Computed values

Compound & Space group & Functional & Remark & Theoretical E$_{gap}$ [eV] & experiment \\
\hline
NiGaGe & F$\bar{4}$3m & r2SCAN & - & 0.00 & - \\
orthorhombic InS & Pnnm & HSEsol & - & 2.04 & band gap 2.07 eV (β, orthorhombic, indirect) \\
Zn3As2 & I41/acd & HSE06 & - & 1.00 & band gap 1.0 eV \\
KCuS$_2$ & Cmcm & HSE06 & - & 1.49 & - \\
Tb4Ti3O12 & P-1 & r2SCAN & 4f levels left out & 3.28 & - \\
Cs$_4$MgBi$_2$ & Pbca & r2SCAN & - & 0.83 & - \\
(NO)(PF6) & Pc & HSE06 & - & 4.67 & - \\
IrB & F$\bar{4}$3m & HSE06 & without spin-orbit coupling & 0.44 & - \\
LiCuTe & F$\bar{4}$3m & HSE06 & - & 1.98 & - \\
AuSi2P3 & Cc & r2SCAN+rVV10 & - & 0.28 & - \\
orthorhombic LaGaO$_3$ & Pnma & HSE06 & - & 5.42 & band gap 4.4 eV \\
Al$_2$O$_3$ & R3m & HSE06 & - & 6.07 & Al2O3 (phase not stated): band gap 9.2 eV \\
Mg$_2$RuO$_4$ & Fd$\bar{3}$m & HSE06 & - & 2.03 & - \\
Bi$_2$ZrO$_4$F$_2$ & Aea2 & HSE06 & - & 4.13 & - \\
Lu$_2$CO & P4/mmm & r2SCAN & - & 0.00 & - \\
ZnBeTe2 & Pna21 & G0W0 with spin-orbit coupling & - & 2.94 & - \\
NaNb2O4F2 & P3221 & r2SCAN & - & 0.00 & - \\
Al$_2$SiAs$_2$Se$_2$ & P$\bar{4}$2m & DD-RSH-CAM with spin-orbit coupling & - & 1.39 & - \\
SrTb$_2$S$_4$ & Pnma & HSE06 & 4f levels left out & 2.61 & band gap 2.88 eV (orthorhombic) \\
Nd2MgTiO6 & P21/c & HSE06 & 4f levels left out & 5.06 & - \\
W$_3$Si$_2$O$_{13}$ & P$\bar{1}$ & r2SCAN+U & - & 2.63 & - \\
ScNb$_3$O$_6$ & P6$_3$22 & r2SCANh & - & 1.91 & - \\
Na$_2$BaGa$_2$O$_2$N$_2$ & P4$_2$/m & HSE06 & - & 2.67 & - \\
Na$_2$BaMo$_2$O$_8$ & C2/c & HSE06 & - & 6.07 & - \\
BaMo$_6$O$_{12}$ & R$\bar{3}$ & HSE06 & - & 2.37 & - \\
SnO$_2$ & P4$_2$/mcm & HSE06 & - & 2.47 & SnO2 (rutile, P42/mnm): band gap 3.8 eV (powder, UV-vis-NIR diffuse reflectance) \\
HgCd$_4$Te$_5$ & R3m & HSE06+D3 & - & 1.13 & HgCd4Te5 (alloy, F-43m): band gap 1.05 eV (300 K, optical transmission) \\
MnAlB & Cmcm & r2SCAN & - & 0.00 & - \\
Li$_5$BaYHgSb$_4$ & P3m1 & r2SCANh & - & 0.46 & - \\
MgTe$_9$ & C2 & r2SCAN+rVV10 & - & 0.66 & - \\
Mg4Te3Br2 & I-4m2 & HSE06 & - & 3.33 & - \\
Mg2CdZnSi3As6S & P1 & r2SCANh & - & 2.41 & - \\